Calculated properties

formula & symmetry & system & theory & cell volume per atom [Å^3/atom] & experiment \\
\hline
GaIn4P4As & #160 & - & GFN1-xTB (tight binding) & 25.8 & - \\
CaScAg2Ge2 & P-3m1 & - & MACE-MPA-0 (machine-learned potential) & 20.8 & - \\
C12H10P2Te2 & #1 & - & rVV10 & 13.2 & - \\
ζ-Zn13Fe & - & -1.2% biaxial strain in the (001) plane & PET-OMat-S (machine-learned potential) & 14.5 & unstrained Zn13Fe (C2/m): volume = 14.66 Å³/atom (293 K, diffraction) \\
InAgS2O8 & #12 & - & r²SCAN & 13.5 & - \\
Sc3Hf3MnTeSe & P-6 & spins ferromagnetic & PBEsol & 19.6 & - \\
Sn3TiSSe7 & #156 & at 2 GPa & PET-MAD-S 1.6+D3(BJ) (machine-learned potential) & 23.5 & - \\
3R-niobium(IV) sulfide & - & - & rev-vdW-DF2 & 19.2 & - \\
MgHf2C & R3m & - & r2SCAN+rVV10 & 18.1 & - \\
Au5Ir3 & #123 & - & r2SCAN-L & 16.6 & - \\
Al2GaP3 & #9 & +1% uniaxial strain along [100] & LDA & 20.2 & - \\
AlPt & #194 & - & OFR2 & 16.5 & - \\